Simulation summary

Formula, Space group, System, Method, Remark, net magnetization [μB/atom], experimental value
Co-In compound Co7In, "Fm-3m, No. 225", -, LDA (VWN), -, 1.3, -
Mn-Ir compound MnIr3, "Pm-3m, No. 221", -, TPSS, -, 0.6, -
magnesium lanthanum iron selenide (MgLa2FeSe6), "R-3, No. 148", -, DFT-r2SCAN, -, 0.4, -
Co-Cu-Ag-Al compound Co4CuAgAl4, "Pm, No. 6", -, DFT-PBEsol, -, 0.3, -
Sc-Fe compound ScFe, "Pm-3m, No. 221", -, DFT-r2SCAN, -, 0.7, -
Mn-Al compound MnAl4, "Im-3m, No. 229", cell parameters taken from MnGa4, MVS, -, 0.0, -
Fe-Pb-Sn compound Fe3PbSn2, "P6/mmm, No. 191", -, WC, not the ground state, 1.1, -
barium vanadium nickel antimonide (BaVNiSb2), "I-4m2, No. 119", -, DFT (LDA), -, 0.2, -
vanadium selenide (VSe), "P6_3/mmc, No. 194", -1% [0001] uniaxial strain, DFT-HSE06, not the ground state, 1.5, -
MoN2F4, P-1, at 2 GPa, N12-SX, -, 0.3, -
barium lanthanum ruthenium oxide (Ba2LaRuO6), "R-3, No. 148", ε_biax = -0.75% in the (0001) plane, DFT (LDA), not the ground state, 0.3, -
Mn-Co-Al compound Mn2CoAl, "F-43m, No. 216", +3% [110]/[001] shear strain, WC, "doubtful: the run may have ended in a false, metastable or unconverged electronic or spin state", 1.9, "unstrained Mn2CoAl (F-43m): saturation moment per atom 0.4875 μB (polycrystal, 5 K, SQUID)"
YVOSe2, C2/m, at 5 GPa, DFT-PBEsol, -, 0.4, -
Nb-Mn-V-Pt compound Nb2MnVPt4, "Cmmm, No. 65", -, HISS, -, 0.6, -
iron zinc germanide (Fe6ZnGe), "P4/mmm, No. 123", ε_biax = -1.6% in the (001) plane, AM05, -, 1.8, -
In-Ni-Bi compound InNiBi, "F-43m, No. 216", cell parameters taken from InNiSb, BLYP, -, 0.0, -
Cd3Mn2SeTe4, "I-4m2, No. 119", cell parameters taken from Cd3Zn2SeTe4, CAM-B3LYP, -, 1.0, -
magnesium chromium oxide (MgCr2O5), "Cmcm, No. 63", cell parameters taken from MgV2O5, DFT-HSE06, -, 0.5, -
manganese iron zinc nitride (MnFe2ZnN), "P4/mmm, No. 123", ε_biax = -1% in the (110) plane, r2SCAN+rVV10, -, 1.6, -
lutetium nickel fluoride (LuNiF6), "R-3, No. 148", -, DFT-r2SCAN, doubtful: the cell isn't fully relaxed, 0.4, -
cobalt gallium fluoride (CoGaF6), "R-3, No. 148", -, SCAN+rVV10, -, 0.5, -
Ge2MnSe4, "R-3m, No. 166", 2 GPa, rVV10, -, 0.4, -
V-Mo-Ni compound V3Mo3Ni2, "R32, No. 155", -, DFT (LDA), -, 0.0, -
brannerite-type MnV2O6, -, -, r2SCAN+rVV10, -, 0.6, -
Mn-Li compound MnLi5, "Cmmm, No. 65", cell parameters taken from MnPt5, DFT-HSE06, -, 0.7, -
Mn-Pd-Ni compound MnPdNi2, "C2/m, No. 12", -, WC, -, 1.2, -
V-Co-Al compound VCo3Al2, "P4/mmm, No. 123", +2.4% [001] uniaxial strain, TASK, -, 0.4, -
rhombohedral NiF3, R-3c, -, TM, -, 0.2, -
MnRu2Sn, R-3m, -, DFT-r2SCAN, -, 0.0, -
vanadium platinum silicide (VPtSi), "Pnma, No. 62", -, DFT-HSE06, not the ground state, 0.4, -
Co2GaGe, Fm-3m, +1.5% biaxial strain in the (001) plane, DFT-HSE06, -, 0.5, -
Ba2MnZn2As2O2, "I4/mmm, No. 139", -, PBEsol+SOC, -, 0.5, -